Simulation summary

r2SCAN+D3(BJ)-ATM predicts that monoclinic Li$_2$TlRhO$_4$ (lithium thallium rhodium oxide) in No. 10 has a theoretical lowest direct bandgap of 1.309 eV.
AM05 predicts that monoclinic In-Ag-Bi compound InAg$_2$Bi in No. 6 (at 8 GPa) has a DOS within ~0.2 eV of E$_F$ of 0.324 states/eV per atom and an avg. Fermi velocity v$_F$ of 8.815 10⁵ m/s.
r2SCAN-L predicts that ZrZn5 in Cmmm has a cell volume per atom of 15.8 Å³/atom.
PBEsol+DMFT predicts that MoRuIrO6 in P3m1 (-0.5% biaxial strain in the (0001) plane) has a largest screened d-shell local moment in the paramagnetic phase of 1.820 μ_B and a largest unscreened (instantaneous) d-shell local moment of 2.162 μ_B.
LDA (VWN) predicts that tetragonal Mg-Ir-Ga compound MgIrGa in No. 107 (+2% (001) biaxial strain, out-of-plane dimension fixed) has a DOS within ~0.2 eV of E$_F$ of 0.484 states/eV per atom and an avg. Fermi velocity v$_F$ of 3.458 10⁵ m/s.
GGA-PBEsol predicts that hexagonal Sc$_2$Te (scandium telluride) in No. 194 has a K$_0$ of 60 GPa.
HSE gives hexagonal BaCa$_3$Se$_4$ (barium calcium selenide) in No. 194 a theoretical energy band gap of 2.74 eV.
In experiments on BP (F-43m), the volume is 11.77 Å³/atom (diffraction). GGA-PBEsol gives wurtzite boron phosphide in No. 186 a cell volume per atom of 11.5 Å³/atom.
SCAN predicts that cubic LiScPtSi (lithium scandium platinum silicide) in No. 216 (remark: doubtful: it includes the strain energy of another functional's geometry) has an enthalpy of formation of -1.08 eV per atom.
r²SCAN predicts that Ti4ZnInP2 in P-6m2 has a cell volume per atom of 17.3 Å³/atom.
r²SCAN predicts that orthorhombic La$_2$WN$_4$ (lanthanum tungsten nitride) in No. 70 has a unit-cell parameter a of 6.758 Å, a unit-cell parameter b of 10.69 Å, a cell length c of 13.22 Å, a volumetric mass density of 7.200 g/cm^3 and a nearest-neighbor distance averaged over all atoms of 2.044 Å.
GGA-PBEsol predicts that triclinic Sn$_2$HgMgAs$_3$P in No. 1 (+2.25% (001) biaxial strain, out-of-plane dimension fixed) has a min. optical phonon freq. at Γ (imag. as negative) of 40.63 cm⁻¹.
r²SCAN gives CaGeI4 in C2/m a theoretical lowest direct bandgap of 2.714 eV.
HSE predicts that Hf3Pt2 in P-3m1 has an enthalpy of formation of -0.79 eV per atom.
PET-OMat-S (machine-learned potential) gives monoclinic TaNb$_3$B$_4$ (tantalum niobium boride) in No. 8 (remark: without LO-TO splitting) a highest-frequency Γ mode without LO–TO splitting of 596 cm⁻¹.
r2SCAN+D3(BJ)-ATM gives tetragonal CaAg$_3$Ge (calcium silver germanide) in No. 99 an enthalpy of formation of -0.18 eV per atom.
GGA-PBEsol predicts that orthorhombic W-Co-Pt compound WCoPt in No. 44 (-1% uniaxial strain parallel to [010]) has a DOS within ~0.2 eV of E$_F$ of 0.771 states/eV per atom, an avg. Fermi velocity v$_F$ of 3.982 10⁵ m/s, a strain energy of 0.891 meV atom⁻¹ and a stress along the uniaxial loading direction (positive for tension) of -2.163 GPa.
M05 gives Al6PAs2Sb3 in P3m1 (-1.5% biaxial strain in the (0001) plane) a theoretical lowest direct bandgap of 1.655 eV.
HSE gives cubic Mn-Pd-Pb compound MnPd$_2$Pb in No. 225 (+1.2% (001) biaxial strain) a total magnetic moment per atom of 1.17 μB/atom.
WC gives monoclinic La$_2$LuAlO$_6$ (lanthanum lutetium aluminum oxide) in No. 14 (in the La$_2$LuScO$_6$ lattice) a theoretical energy band gap of 4.14 eV.
optB86b-vdW gives Ti2Mo2S5Te3 in P3m1 (+2.25% uniaxial strain along [1-100], other dimensions held) a theoretical energy band gap of 0.00 eV.
LDA gives orthorhombic VZr$_2$TiN$_4$ (vanadium zirconium titanium nitride) in No. 65 (in the HfZr$_2$TiN$_4$ lattice) a DOS within ~0.2 eV of E$_F$ of 0.499 states/eV per atom, a spin polarisation of the electronic states near the Fermi level of -4.71 % and a maximum spin magnetic moment on a single atom of 1.064 μ_B.
AM05 predicts that Pb3SiO8 in R-3 (remark: doubtful: the gap is so narrow that the bands may be crossed or inverted) has a theoretical lowest direct bandgap of 0.304 eV.
GGA-PBEsol gives monoclinic Zn$_2$BeHg$_2$MgS$_6$ in No. 8 a cell volume per atom of 20.6 Å³/atom.
HSE gives hexagonal Mn-In compound MnIn in No. 191 (+2% uniaxial strain parallel to [11$\bar{2}$0]) a DOS within ~0.2 eV of E$_F$ of 0.434 states/eV per atom, a spin polarisation of the electronic states near the Fermi level of -24.97 %, a maximum spin magnetic moment on a single atom of 4.306 μ_B, a strain energy of 2.039 meV atom⁻¹ and a stress along the uniaxial loading direction (positive for tension) of 1.252 GPa.
Measurements on Mg2Ga (P-62c) find a volume of 20.15 Å³/atom (diffraction). r²SCAN gives hexagonal Mg-Ga compound Mg$_2$Ga in No. 189 a cell volume per atom of 19.7 Å³/atom.
HSE gives rhombohedral InGa$_5$As$_6$ (indium gallium arsenide) in No. 146 a theoretical lowest direct bandgap of 1.095 eV.
HSE gives rhombohedral Al$_5$In$_2$P$_4$As$_3$ in No. 160 an enthalpy of formation of -0.55 eV per atom.
TASK gives tetragonal In$_4$GaAl$_3$As$_8$ (indium gallium aluminum arsenide) in No. 115 (in the In$_4$GaAl$_3$Sb$_8$ lattice) (remark: doubtful: the gap is so narrow that the bands may be crossed or inverted) a theoretical lowest direct bandgap of 0.110 eV.
TPSS predicts that rhombohedral ScAlN$_2$ (scandium aluminum nitride) in No. 160 (at 6 GPa) has a cell volume per atom of 12.2 Å³/atom.
r²SCAN predicts that CoIrSi4 in R-3m has a bulk resistivity at room temperature of 24.3 μΩ-cm.
SevenNet-l3i5 (machine-learned potential) gives Ba2Nb2O7 in C2/m a K$_0$ of 51 GPa.